Computed values

According to r²SCAN, Ir3Al2Si4 [C2/m] has an average volume per atom of 15.0 Å3/atom.
At the r²SCAN+rVV10 level, ordered Be3As0.5P1.5 [P42/nmc] shows an average volume per atom of 13.5 Å3/atom.
At the r²SCAN level, AcMg3P3 [P63/mmc] shows an average volume per atom of 24.6 Å3/atom.
According to r²SCAN, Li5BiO4 [P-1] has an average volume per atom of 10.9 Å3/atom.
According to r²SCAN+D4, BiF5 [Pmmn] has an average volume per atom of 14.6 Å3/atom. Measurements on BiF5 (I4/m) find a volume of 15.26 Å³/atom (diffraction).
According to GGA-PBE, Na4SnO4 [P-1] has an average volume per atom of 15.6 Å3/atom. As measured, Na4SnO4 (P-1) has a volume of 15.05 Å³/atom (293 K, diffraction).
At the HSE06+D3 level, EuB2O3F2 [P31m] shows an average volume per atom of 9.8 Å3/atom.
According to r²SCAN, Li6Pt2Sn [P6/mmm] has an average volume per atom of 14.6 Å3/atom.
At the r²SCAN level, PdCu4 [P42/m] shows an average volume per atom of 12.2 Å3/atom. In experiments on it, the volume is 12.44 Å³/atom (diffraction).
At the r²SCAN+rVV10 level, NaGaCl4 [P212121] shows an average volume per atom of 24.9 Å3/atom.
According to r²SCAN, Ba7O2(O2)5 [I4/mmm] has an average volume per atom of 17.7 Å3/atom.
At the r²SCAN+rVV10 level, Pb7Br3Cl11 [Pm] shows an average volume per atom of 27.4 Å3/atom.
At the r²SCAN level, SrCaLa [P-3m1] shows an average volume per atom of 45.5 Å3/atom.
At the r²SCAN level, K3Cu3Si2O7 [R32] shows an average volume per atom of 15.6 Å3/atom.
At the r²SCAN level, NaLiSiO3 [Cc] shows an average volume per atom of 11.1 Å3/atom.
According to r²SCAN, FeNbI4F2 [C2/m] has an average volume per atom of 29.9 Å3/atom.
At the r²SCAN level, LuIrSn [F-43m] shows an average volume per atom of 22.6 Å3/atom.
At the r²SCAN level, Ba2Au [Pnma] shows an average volume per atom of 40.0 Å3/atom.
At the GGA-PBE level, K2CuF4 [Cmce] shows an average volume per atom of 16.5 Å3/atom. As measured, K2CuF4 (Cmce) has a volume of 15.85 Å³/atom (diffraction).
According to r²SCAN+rVV10, Mn(OH)3·H2O [Pc] has an average volume per atom of 7.0 Å3/atom.
At the vdW-DF-cx level, KCaI3 [Cmcm] shows an average volume per atom of 39.2 Å3/atom.
According to HSEsol, TlAgSe [Pnma] has an average volume per atom of 23.7 Å3/atom. As measured, it has a volume of 25.11 Å³/atom (diffraction).
According to r²SCAN, BaCr2Se2 [I4/mmm] has an average volume per atom of 23.3 Å3/atom.
According to HSE, ordered Hf0.75Zr0.25O2 [P1] has an average volume per atom of 11.2 Å3/atom.
At the r²SCAN+U level, FeTcF7 [Cm] shows an average volume per atom of 13.7 Å3/atom.
At the r²SCAN level, Hf2AlN MAX phase [P63/mmc] shows an average volume per atom of 15.6 Å3/atom.
At the HSE level, Lu2O3 [R-3c] (NM calculation) shows an average volume per atom of 13.7 Å3/atom. When Lu2O3 (I213) is measured, the volume is 13.94 Å³/atom (diffraction).
At the GGA-PBE level, Cu2MgO3 [Pmmn] shows an average volume per atom of 10.5 Å3/atom. Experimentally, Cu2MgO3 (Pmmn) has a volume of 9.94 Å³/atom (diffraction).
According to GGA-PBE, TiTaOs2 [Fm-3m] has an average volume per atom of 15.5 Å3/atom.
According to r²SCAN, Rb2Li3MnS4 [Ibam] has an average volume per atom of 22.4 Å3/atom.
According to r²SCAN, CuNbO3F [P-1] has an average volume per atom of 12.5 Å3/atom. Experiment gives it a volume of 12.44 Å³/atom (diffraction).
According to HSEsol, NaBaSb [P63/mmc] has an average volume per atom of 33.9 Å3/atom.